r2SCAN+U run on V3MgO8 (P2_1/c) finished: volume = 12.4 Å³ per atom
r2SCAN run on BiAu3Sb (P-1) finished: volume = 22.6 Å³ per atom
r2SCAN run on U2LiNa3S6 (C2/m) finished: volume = 22.5 Å³ per atom
r2SCAN+rVV10 run on InRb5I6 (C2/m) finished: volume = 47.4 Å³ per atom
r2SCAN run on Ca2C2I (P-1) finished: volume = 22.6 Å³ per atom
r2SCAN run on Ca8Si11 (Imm2) finished: volume = 22.4 Å³ per atom
r2SCAN run on MgSc2Y3 (P4/mmm) finished: volume = 28.7 Å³ per atom
r2SCAN+rVV10 run on CdTlRbSe2 (C2/m) finished: volume = 32.5 Å³ per atom
r2SCAN run on TiTaCr4 (F-43m) finished: volume = 13.4 Å³ per atom
r2SCAN+rVV10 run on CrBiSe2 (R-3m) finished: volume = 24.4 Å³ per atom
r2SCAN run on Sn3Pt2PdY3 (P-62m) finished: volume = 21.6 Å³ per atom
r2SCAN+U run on VAl2F9 (P-3m1) finished: volume = 12.6 Å³ per atom
r2SCAN+rVV10 run on NpTm3K3S8 (R-3m) finished: volume = 26.4 Å³ per atom
r2SCAN+rVV10 run on URb2Se2Br2 (I4/mmm) finished: volume = 37.3 Å³ per atom
r2SCAN+rVV10 run on C10H10Cl2N2Pd (C2/c) finished: volume = 11.0 Å³ per atom
r2SCAN run on RuNiLa (Imma) finished: volume = 17.6 Å³ per atom
r2SCAN run on Ru5Fe (Amm2) finished: volume = 13.3 Å³ per atom
r2SCAN run on Al8Zn3Ca3 (Immm) finished: volume = 19.6 Å³ per atom
r2SCAN run on Al7Ag12Sc2 (P-3) finished: volume = 17.2 Å³ per atom
r2SCAN+rVV10 run on La4SiTe2Se (P2/m) finished: volume = 31.6 Å³ per atom
r2SCAN run on KUVO6 (P21/c) finished: volume = 16.7 Å³ per atom; vs lab value: volume = 15.65 Å³/atom (diffraction)
r2SCAN run on TcYSr2O6 (P2_1/c) finished: volume = 13.8 Å³ per atom
r2SCAN run on RbK3S2O8 (P-3m1) finished: volume = 17.4 Å³ per atom
r2SCAN run on Ga2Pd5Zr (I4/mmm) finished: volume = 15.2 Å³ per atom
r2SCAN run on Ga8Pt3Pd2 (Cmmm) finished: volume = 16.5 Å³ per atom
r2SCAN run on Cs3PuO4(OH)2·3H2O (C2/c) finished: volume = 13.7 Å³ per atom; vs lab value: volume = 13.76 Å³/atom (293 K, diffraction)
r2SCAN run on Ag4Br2ClF2 (C2/m) finished: volume = 21.0 Å³ per atom
r2SCAN+rVV10 run on Cs2RbPbBr5 (Immm) finished: volume = 44.4 Å³ per atom
r2SCAN run on Rb2C3O3N3H (Cmcm) finished: volume = 13.7 Å³ per atom
r2SCAN+rVV10 run on RbAg2CuTe2 (C2/m) finished: volume = 26.9 Å³ per atom
r2SCAN+rVV10 run on C13H15NO2 (P-1) finished: volume = 8.5 Å³ per atom
r2SCAN run on Al2Ga9In3 (Immm) finished: volume = 19.7 Å³ per atom